Calculated properties

formula, symmetry, functional, mean atomic volume [Å³ per atom], measured
SrInAl, Ima2, r2SCAN, 27, -
CaAg3Sn3, R-3, r2SCAN, 24, -
Ga2BiAs, R3m, r2SCAN+rVV10, 27, -
LiAgUCl6, P-31c, r2SCAN+U, 25, -
Sn2TiCsCl8, "P-1, triclinic", r2SCAN+U+rVV10, 29, -
AuAgCa, "Pnma, orthorhombic", r2SCAN, 22, -
W3V4Nb2, "P-3m1, trigonal", r2SCAN, 15, -
Ag2SbTe3, Immm, r2SCAN+rVV10, 26, -
ScHf3Ir12, P4/mmm, r2SCAN, 15, -
Zn3CuZr2, "Pmm2, orthorhombic", r2SCAN, 17, -
TlEr, "Pm-3m, cubic", r2SCAN, 26, volume = 25.64 Å³/atom (diffraction)
MnAgLa2Se5, "Cmcm, orthorhombic", r2SCAN, 24, -
ErU2O2S3, I4/mmm, r2SCAN, 19, -
IrNiCa, "Imma, orthorhombic", r2SCAN, 16, -
ordered MoTe1.5Se0.5, "P-6m2, hexagonal", r2SCAN+rVV10, 24, -
SrFeSe2O8, "P-1, triclinic", r2SCAN+U, 13, -